Calculated properties

rock-salt CrN (space group Fm-3m) | DFT (r2SCAN) (remark: without LO-TO splitting) | ω_max(Γ) 382 cm-1; vs experiment: CrN (Fm-3m): highest zone-centre phonon = 403 cm⁻¹ (film, 300 K, far-infrared ellipsometry)
rhombohedral chromium(III) bromide (space group R-3, rhombohedral) | BLYP (remark: it relaxed far from the starting structure) | atomic volume 53.5 Å³ per atom; vs experiment: volume = 25.74 Å³/atom (diffraction)
niobium iron antimonide half-Heusler | r²SCAN0 | single-crystal elastic constant C33 208 GPa | single-crystal elastic constant C44 58.5 GPa | single-crystal elastic constant C66 58.5 GPa
spinel Sn3N4 (space group Fd-3m) | OFR2 | G_iso 99.1 GPa | isotropic Young's modulus 251 GPa | isotropic Poisson's ratio 0.266 | single-crystal elastic constant C11 267 GPa | single-crystal elastic constant C12 135 GPa | single-crystal elastic constant C13 135 GPa; vs experiment: shear modulus = 64 GPa (γ, spinel, nanoindentation)
mullite-type Mn2BiO5 | optB88-vdW | atomic volume 11.6 Å³ per atom; vs experiment: volume = 11.59 Å³/atom (diffraction)
titanium aluminium carbide 312 MAX phase | rev-vdW-DF2 | formation energy per atom -0.84 eV/atom
orthorhombic HgYCsSe3 (space group Cmcm, orthorhombic), on the r2SCAN+rVV10 structure | r²SCANh | calculated E_g^dir 2.42 eV; vs experiment: band gap = 2.54 eV (single crystal, (001) face, single-crystal optical absorption)
orthorhombic perovskite calcium zirconium oxide | vdW-DF3-opt2 | G_iso 89.9 GPa | isotropic Young's modulus 227 GPa | isotropic Poisson's ratio 0.261 | single-crystal elastic constant C11 303 GPa | single-crystal elastic constant C12 88.3 GPa | single-crystal elastic constant C13 116 GPa; vs experiment: Young's modulus = 180 GPa (ceramic)
rutile MgF2 (space group P42/mnm) | DFT (r2SCAN) (remark: the highest polar mode's) | ω_TO(Γ) 462 cm-1
chalcopyrite cadmium germanium diarsenide (space group I-42d, tetragonal), on the r2SCAN+rVV10 structure | G0W0 from r²SCAN | calculated E_g^dir 0.42 eV; vs experiment: band gap = 0.57 eV
orthorhombic indium orthovanadate | vdW-DF3-opt2 | B_0 80 GPa; vs experiment: bulk modulus = 69 GPa (powder, synchrotron X-ray diffraction in a diamond-anvil cell)
yttrium hypocarbide electride (space group R-3m, rhombohedral) | DFT-PBEsol | formation energy per atom -0.33 eV/atom
AuIn2 (space group Fm-3m) | LAK | lattice parameter a 6.742 Å; vs experiment: a = 6.51 Å (CaF2 type)
EuPO4 (space group P21/c) | optB88-vdW | atomic volume 12.1 Å³ per atom; vs experiment: volume = 11.57 Å³/atom (diffraction)
tetragonal Pd2EuSi2 (space group I4/mmm, tetragonal) | revPBE+D3 (remark: without LO-TO splitting) | ω_max(Γ) 415 cm-1; vs experiment: highest zone-centre phonon = 339 cm⁻¹ (tetragonal ThCr2Si2-type, single crystal, 300 K, Raman scattering)
β-lead difluoride | OFR2 (remark: without LO-TO splitting) | ω_max(Γ) 251 cm-1; vs experiment: highest zone-centre phonon = 257 cm⁻¹ (300 K, Raman scattering)